Calculations on LaLuRb2S4 in C2/m with MACE-MPA-0 (machine-learned potential) yield a volume per atom of 29 Å³/atom. Calculations on TaTi in R-3m with DFT-PBEsol yield a volume per atom of 17 Å³/atom. With PBE+U, we obtain for Ga2MnO5 in Cmcm a volume per atom of 11 Å³/atom. Calculations on MoS4Te4W3 in Pm (uniaxial strain ε = +2% along [010]) with PBE+D3(BJ) yield a volume per atom of 21 Å³/atom. Calculations on Nb2O10TaV in Pm (under 4.5 GPa pressure) with DFT-r2SCAN yield a volume per atom of 12 Å³/atom. Calculations on CuInO in Cmme with DFT-r2SCAN yield a volume per atom of 18 Å³/atom. Calculations on Ge4SSe3 in Cmc21 with DFT (LDA) yield a volume per atom of 21 Å³/atom. With DFT-PBE, we obtain for Ge5Si4Sn in I-4m2 a volume per atom of 24 Å³/atom. Calculations on Nb2Se5 in I4/mmm (under 2 GPa pressure) with SevenNet-0 (machine-learned potential) yield a volume per atom of 39 Å³/atom. With rigid-ion Morse (force field), we obtain for MgO6Sn2Zn in R3 (under 8 GPa pressure) a volume per atom of 11 Å³/atom. Calculations on SiSn in P63mc with DFT (LDA) yield a volume per atom of 27 Å³/atom. With PET-OMat-S (machine-learned potential), we obtain for Ge3SSe2 in I4/mmm a volume per atom of 22 Å³/atom. With DFT-PBE, we obtain for wurtzite CdTe in P63mc a volume per atom of 37 Å³/atom. In the lab, CdTe (F-43m) shows a volume of 34.01 Å³/atom (diffraction). With modified Tersoff (force field), we obtain for hexagonal diamond Si in P63/mmc (+0.8% uniaxial strain along [0001]) a volume per atom of 20 Å³/atom. When unstrained Si (Fd-3m) is measured, the volume is 20.02 Å³/atom (298 K, diffraction). Calculations on Si4TiZr in Amm2 (uniaxial strain ε = +1% along [010]) with DFT-PBE yield a volume per atom of 16 Å³/atom. Calculations on Al2LuO6Y in R32 with DFT-PBE yield a volume per atom of 10 Å³/atom.